First-principles data

Compound  Symmetry  Case  Functional  Remark  Result  measured
sodium thallium iridium oxide Na3Tl3IrO8  No. 166  -  r²SCAN  -  principal EFG component Vzz at the Ir site 17.8 ×10²¹ V/m²; EFG asymmetry parameter η at the Ir site 0.00; magnitude of the Ir quadrupole coupling constant 352 MHz; highest Ir NQR frequency 176 MHz  -
tungsten molybdenum manganese phosphide WMoMn2P4  No. 187  -  r2SCAN+SOC  -  local orbital moment on Mn for spin quantisation along the c axis 0.066 μB; mL(Mn) with spins along the a direction 0.032 μB  -
rubidium copper protactinium sulfide RbCuPaS3  No. 63  -  r2SCAN+rVV10 shifted to the HSE06 gap  -  photon energy hν at the 10 per micron onset of direct absorption 3.97 eV  -
Zr2Pt2GaBi  I-42d  -  r²SCAN  -  m* (hole polaron) 1.2 m_e  -
Y-Ir-Sn compound Y2IrSn  No. 11  193Ir Mössbauer spectrum  r²SCAN  -  Ir Mössbauer ΔEQ -6.28 mm/s; principal EFG component Vzz at the Ir site -38.0 ×10²¹ V/m²; EFG asymmetry parameter η at the Ir site 0.67  -
copper neptunium iodide Cu2NpI6  No. 12  -  r2SCAN+U+rVV10  -  hull distance 65 meV atom⁻¹  -
BaMg2FeH8  P-3m1  at 300 K  r²SCAN  -  lattice thermal conductivity along [001] 4.2 W m⁻¹ K⁻¹  -
a-AlO0.6N0.6/Ge  -  -  r²SCAN  a learned potential made the glass; this method failed its lab check  insulator density 3.007 g/cc; insulator's high-frequency relative permittivity ε∞ 3.534  -
α-Ge3N4  -  sulfur dopant on a nitrogen site, 6c (0.0, 0.68, 0.04)  r2SCAN with HSE06 band edges  -  transition level ε(+1/-1) measured down from the CBM 0.56 eV  -
BaPdPtO6  P312  -  r²SCAN  -  rms thermal displacement of O atoms parallel to c at 298 K 0.113 angstrom; √⟨u_⊥c²⟩ of O at 298 K 0.101 angstrom  -
bismuth niobium sulfide BiNb6S8  No. 147  -  r²SCAN  -  elastic stiffness C14 8.9 GPa  -
Hf2ZrIrAu2Ga3  Amm2  -  r²SCAN  -  principal EFG component Vzz at the Ir site -6.60 ×10²¹ V/m²; EFG asymmetry parameter η at the Ir site 0.20; magnitude of the Ir quadrupole coupling constant 130 MHz; highest Ir NQR frequency 65.5 MHz  -
ZrTi2N4  Cmcm  -  r2SCAN+SOC  The undoped crystal's own electrons and holes change the coefficient by 10 μV/K or more up to 10²¹ per cm³ at 300 K, up to 10²¹ at 600 K and up to 10²¹ at 900 K, and the second set's often at heavier doping and lower temperature too. Those values hang on the overlap, and on giving electrons and holes the same relaxation time. r2SCAN can close a real gap. HSE06 gives these bands no gap  thermopower S (undoped, T = 600 K) 4 μV K⁻¹; thermopower S (undoped, T = 900 K) 5 μV K⁻¹  -
Hf-Rh-Pt-Ga compound HfRhPtGa  No. 119  -  r²SCAN  -  principal EFG component Vzz at the Hf site -7.04 ×10²¹ V/m²; magnitude of the Hf quadrupole coupling constant 573 MHz; highest Hf NQR frequency 123 MHz  -
MnZrV2O6  P1  -  r²SCAN  -  Curie temperature TC 163 K; magnetic ordering temperature in the mean-field approximation 231 K; Weiss temperature θW -130 K; spin wave (SW) bandwidth WSW 103 meV; magnon stiffness 616 meV Å²; exchange stiffness parameter 2.2 pJ/m  -
Sr2Ge3O8  No. 12  antimony dopant on a germanium site, Wyckoff position 4h (0, 0.26, 0.5), at the chemical potential limit most favourable to the defect  r2SCAN with HSE06 band edges  -  formation energy with the Fermi level at midgap -0.37 eV  -
strontium tin telluride SrSn4Te5  No. 71  electrons  r2SCAN+SOC  The undoped crystal's own electrons and holes change the coefficient by 10 μV/K or more up to 10¹⁸ per cm³ at 600 K and up to 10¹⁹ at 900 K, and the second set's often at heavier doping and lower temperature too. Those values hang on the gap, and on giving electrons and holes the same relaxation time. r2SCAN usually makes a gap too narrow. HSE06 gives these bands a gap of 0.48 eV  maximum power factor per unit relaxation time (PF/τ) at 300 K 17 ×10¹⁰ W/(m K² s); maximum power factor per unit relaxation time (PF/τ) at 900 K 140 ×10¹⁰ W/(m K² s)  -
monoclinic ZrO2  -  carbon dopant on a zirconium site  r2SCAN with HSE06 band edges  further charges may be stable  luminescence band width at 300 K for capture of a hole by the defect with charge -2 1.00 eV  -
SbICl4  No. 1  -  r2SCAN+rVV10 shifted to the HSE06 gap  -  589 nm refractive index 1.68  -
InTeS  No. 14  -  r2SCAN+SOC  The undoped crystal's own electrons and holes change the coefficient by 10 μV/K or more up to 10¹⁹ per cm³ at 300 K, up to 10²⁰ at 600 K and up to 10²⁰ at 900 K, and the second set's often at heavier doping and lower temperature too. Those values hang on the gap, and on giving electrons and holes the same relaxation time. r2SCAN usually makes a gap too narrow. HSE06 gives these bands a gap of 0.46 eV  thermopower S (undoped, T = 300 K) 21 μV K⁻¹; thermopower S (undoped, T = 600 K) 29 μV K⁻¹; thermopower S (undoped, T = 900 K) 19 μV K⁻¹  -
α-GeTe  No. 160  -  optB88-vdW, Reuss's bound, as under hydrostatic pressure  -  B0 30 GPa  bulk modulus 36.7 GPa (resonant ultrasound spectroscopy at room temperature)
gold vanadium iodide AuVI6  No. 12  -  r2SCAN+U+rVV10  -  principal EFG component Vzz at the Au site 4.85 ×10²¹ V/m²; EFG asymmetry parameter η at the Au site 0.03; magnitude of the Au quadrupole coupling constant 64.2 MHz; highest Au NQR frequency 32.1 MHz  -
Mg-In compound Mg13In3  No. 38  -  r²SCAN  -  number of interstitial electrons per formula unit 0.89  -
La-Zr-Ti-Ir compound La2ZrTiIr2  No. 72  -  r²SCAN  -  EFG asymmetry parameter η at the La site 0.08  -
Ni-Pt-Cu compound Ni3Pt7Cu2  No. 69  -  r2SCAN+SOC  -  local orbital moment on Cu for spin quantisation along the c axis -0.005 μB; mL(Cu) with spins along the a direction -0.007 μB  -
yttrium rhodium tin silicide Y3Rh9Sn3Si2  No. 189  electrons  HSE06+SOC  -  Seebeck coefficient α for a doping density of 1e+18/cm³ at 600 K -8 μV K⁻¹; Seebeck coefficient α for a doping density of 1e+19/cm³ at 600 K -8 μV K⁻¹  -
copper nickel indium fluoride CuNiInF6  No. 163  -  r²SCAN  -  Weiss temperature θW 23 K  -
ReP3  Pnma  -  HSE06+SOC  -  σ/τ (undoped, 300 K) 0.00060 ×10¹⁸ per Ω m s; σ/τ (undoped, 600 K) 0.073 ×10¹⁸ per Ω m s; σ/τ (undoped, 900 K) 0.51 ×10¹⁸ per Ω m s  -
scandium aluminum nitride ScAlN2  No. 26  iron dopant on a scandium site, in the growth regime where the defect forms most readily  r2SCAN with HSE06 band edges  -  charge-state +3 formation energy (EF at the VB maximum) -1.03 eV  -
KBO2  No. 167  for T = 300 K  r²SCAN  -  four-phonon percentage of the total scattering rate of heat-carrying phonons 12; tunnelling contribution as a percentage of thermal conductivity 26  -
copper gold sulfide Cu3AuS2  No. 166  -  r²SCAN  -  principal EFG component Vzz at the Au site -49.9 ×10²¹ V/m²; EFG asymmetry parameter η at the Au site 0.00  -
Ti-Co-In compound TiCoIn5  No. 123  -  r²SCAN  The state that began with all its spins parallel has lost its moments, and lies 43 meV per spin above this order in r2SCAN, which is far less than parallel spins do in the model. So its spins don't follow the model, and none of these values can be relied on  AFM–PM transition temperature TN 456 K; magnetic ordering temperature in the mean-field approximation 553 K; spin wave (SW) bandwidth WSW 445 meV; maximum magnon velocity v_max 260 km s⁻¹  -